DFT results

We ran rSCAN on Li6NBr3 (Fm-3m) and found that its volume is 17.9 Å³ per atom. Measurements on it find a volume of 17.59 Å³/atom (diffraction). When CsCuTiN2 (P-4m2) is calculated with PET-MAD-S 1.6 (machine-learned potential) (remark: without LO-TO splitting), the top optical phonon is 517 cm⁻¹. We ran AM05+SOC on zinc blende indium mononitride and found that its volume is 15.5 Å³ per atom. Measurements on InN (P63mc) find a volume of 15.39 Å³/atom (diffraction). We ran PW91 on SrCaZr2O6 (P4/mmm) (remark: doubtful: it includes the strain energy of another functional's geometry) and found that its energy of formation is -3.34 eV per atom. When a 2D slab of GeBiSbTe4 (uniaxial Δa/a0 = +3%, with a the shortest lattice vector) is calculated with PET-MAD-S 1.6 (machine-learned potential), the energy relative to the unstrained cell is 4.392 meV/atom and the uniaxial stress, positive in tension is 2.034 N/m. We ran LDA on In5AlP6 (Pm) (remark: doubtful: it includes the strain energy of another functional's geometry) and found that its energy of formation is -0.25 eV per atom. When WMoN2 (P3m1) (uniaxial [11-20] strain of +1.2%) is calculated with PET-OMAD-S (machine-learned potential), the volume is 10.0 Å³ per atom. We ran PBE on In2AlGaAs4 (Pm) and found that its volume is 26.4 Å³ per atom. When In5Al3P8 (R3m) (R3m ordering, 38% unlike pairs) is calculated with SevenNet-0 (machine-learned potential), the energy relative to the R3m order with 25% unlike pairs is -1.492 meV/atom. We ran PBE on delta2-molybdenum mononitride (under biaxial strain of +3% in the (0001) plane) and found that its density of states within about 0.2 eV of the Fermi level is 0.505 states/eV per atom, its mean Fermi velocity is 6.409 10⁵ m/s, its energy relative to the unstrained cell is 33.64 meV/atom and its mean in-plane stress, positive in tension is 16.79 GPa. When Ta2Mo2Ge3Si5 (Amm2) is calculated with PBEsol, the energy of formation is -0.40 eV per atom. When SnGe7 (P3m1) (under biaxial strain of +3% in the (0001) plane) is calculated with PBEsol, the lattice constant a is 4.209 Å, the lattice constant c is 13.25 Å, the density is 5.121 g/cm³, the mean distance to the nearest neighbour is 2.496 Å, the shortest distance from Ge to its first shell of neighbours is 2.449 Å and the longest distance from Ge to its first shell of neighbours is 2.665 Å.